Calculated properties

## chalcopyrite AgFeSe2 (space group I-42d)
r2SCAN results
cohesive energy: 3.47 eV per atom

## tetragonal thorium oxide selenide (space group P4/nmm), on the r2SCAN structure
B3LYP results
calculated band gap: 2.18 eV
experimental value: band gap = 1.65 eV (single crystal, single-crystal optical absorption)

## B2 ZrIr
r2SCAN results
cohesive energy: 7.23 eV per atom

## NbFeSb (space group F-43m)
PBEsol results
formation energy: -0.40 eV/atom

## hexagonal Pt2B (space group P63/mmc)
r2SCAN-L results
volume: 13.1 Å³/atom

## tetragonal copper zinc tin selenide (space group I-42m)
BEEF-vdW results
formation energy: -0.39 eV/atom
experimental value: Cu2ZnSnSe4 (I-4): formation enthalpy = -391.91 kJ/mol (298 K, calorimetry from elements)

## stibnite (diantimony trisulfide)
r2SCAN+rVV10 results
electronic permittivity: 11.2
experimental value: electronic permittivity = 9.5 (along c, 320 K, infrared reflectance)

## gadolinium orthoaluminate perovskite (space group Pnma)
rVV10 results
isotropic shear modulus: 108 GPa
isotropic Young's modulus: 272 GPa
isotropic Poisson's ratio: 0.255
elastic constant C11: 275 GPa
elastic constant C12: 119 GPa
elastic constant C13: 111 GPa
experimental value: shear modulus = 120 GPa (perovskite, isotropic aggregate)

## rutile titanium(IV) oxide
r2SCAN+D4 results
calculated band gap: 2.23 eV
experimental value: band gap = 3.0 eV (rutile)

## Bi2I4O13 (space group P212121)
HSE06+D3 results
volume: 15.2 Å³/atom
experimental value: volume = 15.62 Å³/atom (163 K, diffraction)

## CaCu5-type lanthanum pentanickel (space group P6/mmm)
vdW-DF-cx results
net magnetic moment: 0.22 μB/atom

## hexagonal Co2Al5 (space group P63/mmc)
r2SCAN+rVV10 results
spin moment of Co: 0.00 μB

## orthorhombic tetraindium tritelluride (space group Pnnm)
rVV10 results
volume: 34.2 Å³/atom
experimental value: volume = 31.62 Å³/atom (diffraction)

## marcasite-type iron diselenide
r2SCANh results
isotropic shear modulus: 103 GPa
isotropic Young's modulus: 239 GPa
isotropic Poisson's ratio: 0.160
elastic constant C11: 258 GPa
elastic constant C12: 35.2 GPa
elastic constant C13: 70.5 GPa

## orthorhombic erbium monosilicide (space group Cmcm)
OFR2 results
formation energy: -0.86 eV/atom

## Mg2Si (space group Fm-3m)
r2SCAN+D3 results
isotropic shear modulus: 53.1 GPa
isotropic Young's modulus: 123 GPa
isotropic Poisson's ratio: 0.160
elastic constant C11: 132 GPa
elastic constant C12: 24.7 GPa
elastic constant C13: 24.7 GPa
experimental value: shear modulus = 47.6 GPa (single crystal, isotropic average of measured single-crystal elastic constants), Young's modulus = 117 GPa, Poisson's ratio = 0.18, C11 = 121 GPa (single crystal, 298 K, adiabatic), C12 = 22 GPa

## tetragonal Li2TiGeO5 (space group P4/nmm)
HSEsol results
volume: 10.5 Å³/atom

## pyrite-type osmium(IV) sulfide
HSEsol results
calculated band gap: 1.02 eV
experimental value: optical gap = 2.0 eV (pyrite, polycrystal)

## orthorhombic strontium metaplumbate, on the r2SCAN structure
HSE06 results
calculated band gap: 1.46 eV
experimental value: band gap = 1.76 eV (optical)

## Ba3Zr2S7 (space group P42/mnm)
r2SCAN+D3 results
lattice constant a: 7.092 Å
lattice constant c: 25.341 Å
experimental value: a = 7.079, c = 25.437 Å (n=2 Ruddlesden-Popper, with octahedral rotation, single crystal, single-crystal X-ray diffraction)

## tetragonal Ti2Ag (space group I4/mmm)
rev-vdW-DF2 results
volume: 16.9 Å³/atom

## rutile FeF2 (space group P42/mnm)
vdW-DF3-opt2 results
calculated band gap: 0.31 eV

## hexagonal Lu5Ge3 (space group P63/mcm)
revPBE results
volume: 23.7 Å³/atom

## Be3Al2Si6O18 (space group P6/mcc)
r2SCAN+D4 results
volume: 11.6 Å³/atom
experimental value: volume = 11.63 Å³/atom (diffraction)

## pyrophanite (MnTiO3) (space group R-3)
r2SCAN results
cohesive energy: 6.10 eV per atom

## cubic potassium trifluoromanganate
MS2 results
isotropic shear modulus: 29.6 GPa
isotropic Young's modulus: 77.8 GPa
isotropic Poisson's ratio: 0.313
elastic constant C11: 123 GPa
elastic constant C12: 42.3 GPa
elastic constant C13: 42.3 GPa
experimental value: shear modulus = 30.96 GPa (cubic perovskite, 298 K, Hill average of single-crystal elastic constants, ultrasonic pulse), Poisson's ratio = 0.294 (perovskite, single crystal, 298 K, Hill average of single-crystal constants, ultrasonic pulse), C11 = 114.6 GPa (cubic, single crystal, Brillouin scattering), C12 = 40.5 GPa (cubic, single crystal, Brillouin scattering)

## A-type dicerium trioxide, on the r2SCAN+U structure
HISS results
calculated least direct gap: 4.20 eV
experimental value: band gap = 2.4 eV (optical measurement)

## orthorhombic lanthanum nickel dicarbide (space group Amm2)
RPBE results
formation energy: -0.23 eV/atom

## BiSbTeSe2 (space group R3m)
r2SCAN+rVV10 results
formation energy: -0.32 eV/atom

## kagome Fe3Sn2
optB86b-vdW results
lattice constant a: 5.286 Å
lattice constant c: 19.587 Å
experimental value: a = 5.344, c = 19.845 Å (rhombohedral)

## cubic vacancy-ordered double perovskite rubidium hexaiodotellurate(IV)
vdW-DF-cx results
calculated band gap: 1.08 eV
experimental value: Rb2TeI6 (P4/mnc): optical gap = 1.43 eV (optical)

## rock-salt rubidium fluoride (space group Fm-3m)
PBE+D3 results
lattice constant a: 5.671 Å
experimental value: a = 5.64 Å (298 K)